C5H10N3O4P (P-1): calculated and measured properties

Volume: lab: 9.44 Å³/atom (295 K, diffraction); 9.84 Å³/atom (153 K, diffraction) | calculated: r2SCAN+rVV10 8.85 Å³/atom